Simulation summary

ordered In$_{0.5}$Ga$_{0.5}$S$_{0.25}$Se$_{0.75}$ [P3m1]; PBE+D3(BJ); polycrystalline shear modulus in the Voigt-Reuss-Hill approximation 17.00 GPa; E$_{VRH}$ 42.68 GPa; elastic tensor component C$_{11}$ 76.16 GPa; elastic tensor component C$_{12}$ 23.35 GPa
kesterite-type Cu$_2$ZnSnSe$_4$, neutral Cu monovacancy (site 2 of 2), supercell size: 32 atoms, reference: pure elements; AM05 (remark: doubtful: it includes the strain energy of another functional's geometry); defect formation enthalpy ΔH$_f$ 0.60 eV
Cu2Sb-type MnAlGe [P4/nmm], (100) surface, 5.8 Å film; LDA; density of electronic states g(E) within roughly 0.2 eV on either side of the Fermi level 0.834 states/eV per atom; spin polarization near the Fermi level -26.28 %; maximum local spin moment 2.934 Bohr magnetons
BSbO$_4$ [I$\bar{4}$], (100) surface, 7.2 Å thick film; PBEsol; valence band maximum below the vacuum level 6.53 eV
Mn$_2$ZnTe$_3$ [P$\bar{3}$m1], neutral Zn monovacancy, supercell of 24 atoms; PBEsol; average outward displacement of the defect's nearest neighbors 0.038 angstrom; max. displacement of host atoms 0.043 angstrom
Mg$_3$ZnCd$_2$Te$_6$ [Cm], (010) surface, 13.6 Å thick film; CHGNet 0.3.0 (machine-learned potential); surface energy per unit area 0.14 J/m2
KAgSiO3 [C2/c]; r2SCAN; cell volume per atom 14.0 A^3/atom
K$_2$CuAs [Cmcm], (010) surface, 15.2 Å thick film; PBE+D3 (remark: doubtful: it includes the strain energy of another functional's geometry); surface energy per unit area 0.85 J/m2
Sc$_2$InY$_2$N$_5$ [Immm], (010) surface, 4.7 Å thick film; revTPSS; electron affinity 2.39 eV
CoNiSi$_4$ [P4/mmm], (101) surface, 6.2 Å thick film; PBE (remark: doubtful: it includes the strain energy of another functional's geometry); surface energy per unit area 1.35 J/m2
ordered Sn$_{0.25}$Si$_{0.75}$ [P$\bar{3}$m1]; HSE03; calculated energy band gap 0.33 eV
SiO$_2$ [Pna2$_1$]; rigid-ion Morse (force field) (remark: doubtful); cell volume per atom 15.1 A^3/atom; vs expt.: SiO2 (P3121): volume 12.58 Å³/atom (diffraction)